{"formula": "Mg2 S3 Se3 Zn4", "sg": "P2/m", "xc": "HSE06", "computed Eg [eV]": 0.69}
{"formula": "Hg1 Mg1 P4 Sn2", "sg": "I-4", "xc": "LMBJ", "direction-averaged hole mass mh (harmonic mean) [m_0]": 0.320}
{"formula": "SrCuO6I", "sg": "P312", "case": "-0.75% uniaxial strain along [1-100]", "xc": "AM05", "magnetic moment per atom [μ_B/atom]": 0.22}
{"formula": "orthorhombic WSnO₄", "case": "(100) in-plane biaxial strain of +2.25%, no out-of-plane cell relaxation", "experiment": "unstrained WSnO4 (Pnna): highest zone-centre phonon 778 cm⁻¹ (powder, micro-Raman spectroscopy)", "xc": "r2SCAN", "remark": "without LO-TO splitting", "top zone-centre optical mode [cm^-1]": 965}
{"formula": "Hf3TaC4", "sg": "Cmmm", "xc": "MACE-MPA-0 (machine-learned potential)", "atomic volume [Å³/atom]": 12.1}
{"formula": "Ca2 Cu1 N1 Sn1", "sg": "P4/mmm", "xc": "r2SCAN", "atomic volume [Å³/atom]": 19.9}
{"formula": "Zn4STe3", "sg": "C2/m", "xc": "r2SCAN", "atomic volume [Å³/atom]": 22.0}
{"formula": "B2 Nb1 O6 Rb1", "sg": "R-3", "xc": "r2SCAN+D3(BJ)-ATM", "remark": "doubtful", "direction-averaged hole mass mh (harmonic mean) [m_0]": 1.887}
{"formula": "Cd2 Se3 Te2 Zn3", "sg": "R3m", "xc": "r2SCAN", "remark": "without LO-TO splitting", "top zone-centre optical mode [cm^-1]": 230}
{"formula": "sodium hydrosulfide (NaHS)", "sg": "P2₁/m", "xc": "HSE06", "computed Eg [eV]": 4.34}
{"formula": "Ga1 In4 La6 Zn1", "sg": "I4/mmm", "xc": "BEEF-vdW", "formation energy [eV/atom]": -0.50}
{"formula": "Ga9NAs8", "sg": "P31m", "case": "+1.6% biaxial strain in the (10-10) plane", "xc": "HSE06", "computed min. direct gap [eV]": 0.171}
{"formula": "Ba1 N2 Si1", "sg": "I-42d", "case": "(110) plane strained biaxially by +1.6%", "experiment": "unstrained Ba1 N2 Si1 (Cmce): optical gap 4.1 eV (roughly, at an unstated temperature)", "xc": "GW (G0W0@r2SCAN)", "computed Eg [eV]": 3.23}
{"formula": "Sc3AlN4", "sg": "Cmmm", "xc": "r2SCAN", "bulk modulus [GPa]": 221}
{"formula": "Bi1 Ga1 In1 P1", "sg": "P3m1", "xc": "HSE06", "formation energy [eV/atom]": -0.16}
{"formula": "Ca1 F6 Pd1", "sg": "R-3", "xc": "PET-OMAD-S (machine-learned potential)", "frequency of the lowest Γ-point optical mode (negative values denote imaginary frequencies) [cm^-1]": 97.52}
{"formula": "Mo2Al3", "sg": "C2/m", "xc": "r2SCAN", "total EPC strength λ": 0.751, "electronic MFP λe (T = 300 K) [nm]": 2.822}
{"formula": "Cd1 Pb1 S1 Se1", "sg": "P3m1", "case": "fixed CdHgSSe cell", "xc": "PBEsol", "frequency of the lowest Γ-point optical mode (negative values denote imaginary frequencies) [cm^-1]": -39.62}
{"formula": "YRh3P", "sg": "I4mm", "xc": "HSE06", "bulk modulus [GPa]": 178}
{"formula": "Fe2 Ni1", "sg": "C2/m", "xc": "r2SCAN", "computed Eg [eV]": 0.00}
{"formula": "Ge1 Pd5 Y1", "sg": "P4/mmm", "xc": "r2SCAN+rVV10", "atomic volume [Å³/atom]": 16.6}
{"formula": "Ga2AlIn2Sb5", "sg": "R3m", "xc": "PET-OMat-S (machine-learned potential)", "frequency of the lowest Γ-point optical mode (negative values denote imaginary frequencies) [cm^-1]": 27.07}
{"formula": "Ag2 Cs2 Se1 Te1", "sg": "P-6m2", "case": "fixed Rb₂Ag₂SeTe cell", "xc": "HSE06", "computed min. direct gap [eV]": 1.085}
{"formula": "C2 Cu1 S1 Sc4", "sg": "P-6m2", "xc": "PET-OMat-S (machine-learned potential)", "formation energy [eV/atom]": -0.83}
{"formula": "nickel orthosilicate (Ni₂SiO₄)", "sg": "Fd-3m", "case": "(111) plane strained biaxially by +3%", "experiment": "unstrained Ni2SiO4 (Fd-3m): volume 9.30 Å³/atom (296 K, diffraction)", "xc": "PET-OMat-S (machine-learned potential)", "atomic volume [Å³/atom]": 9.9}
{"formula": "V", "sg": "Pm-3n", "experiment": "V (Im-3m): volume 13.89 Å³/atom (diffraction)", "xc": "vdW-DF3-opt2", "atomic volume [Å³/atom]": 13.4}
{"formula": "B6 Ga1 In2", "sg": "R-3m", "xc": "vdW-DF-cx+SOC", "computed Eg [eV]": 0.00}
{"formula": "Al3 Pt1 Ti1 W1", "sg": "Amm2", "xc": "SevenNet-0 (machine-learned potential)", "remark": "without LO-TO splitting", "top zone-centre optical mode [cm^-1]": 287}
{"formula": "Ag4 O1 S5", "sg": "C2", "xc": "HSE06", "remark": "doubtful: it includes the strain energy of another functional's geometry", "Ag₂O₃–Ag₂S₃ mixing energy (Fdd2 endmembers as reference) [meV per atom]": 26.50}
{"formula": "O8 Pb5 Sn1", "sg": "P-1", "xc": "rVV10", "remark": "doubtful", "direction-averaged hole mass mh (harmonic mean) [m_0]": 2.565}
{"formula": "Sc1 Ti5", "sg": "P-62m", "xc": "PBEsol", "average DOS within approximately ±0.4 eV of the Fermi level [states/eV per atom]": 1.181}
{"formula": "Cd1 Ir2 Y2", "sg": "Immm", "xc": "PBEsol", "computed Eg [eV]": 0.00}